Calculated properties

TaCs2SBr5 (No. 107) / DFT-PBEsol / volume: 33.3 Å³/atom
Lu4Sr3O9 (No. 146) / r²SCAN+D3(BJ) / volume: 15.2 Å³/atom
PdCoSi2 (No. 26) / optB86b-vdW / volume: 13.2 Å³/atom
Ni3CoLa4Ca2 (No. 8), -2% equibiaxial strain in (001) / DFT-r2SCAN / volume: 26.2 Å³/atom
ordered Ge0.5Si0.5C (No. 160) / GFN1-xTB (tight binding) / volume: 12.2 Å³/atom
α-Sn / r²SCAN+D3(BJ) / volume: 34.8 Å³/atom; vs experimental value: volume = 34.19 Å³/atom (diffraction)
Li4HF3 (Pm-3m) / PET-MAD-S 1.6 (machine-learned potential) / volume: 8.0 Å³/atom
SnBeLi2Se4 (No. 82) / DFT-PBEsol / volume: 22.6 Å³/atom
Mn2ZrO6 (No. 162), at a pressure of 2.5 GPa / DFT-PBEsol (remark: not the ground state) / volume: 10.1 Å³/atom
KYS2 (R-3m) / r²SCAN+D3(BJ)-ATM / volume: 25.5 Å³/atom; vs experimental value: volume = 25.54 Å³/atom (293 K, diffraction)
Ag2In5Al (I4/mmm) / MACE-MPA-0 (machine-learned potential) / volume: 23.4 Å³/atom
Ba2SiO4 (No. 70) / r²SCAN+D3(BJ)-ATM / volume: 17.3 Å³/atom; vs experimental value: Ba2SiO4 (Pnma): volume = 15.84 Å³/atom (diffraction)
ordered Cs0.5K0.5Br (No. 166), at a pressure of 3 GPa / DFT (LDA) / volume: 33.1 Å³/atom
AuLaS2 (No. 58) / DFT-r2SCAN / volume: 25.7 Å³/atom
BiIrTi6 (No. 200) / PET-OMat-S (machine-learned potential) / volume: 17.1 Å³/atom
ordered PdNi2Zn0.5Cd2.5 (No. 139), at a pressure of 3 GPa / HSE12s / volume: 14.7 Å³/atom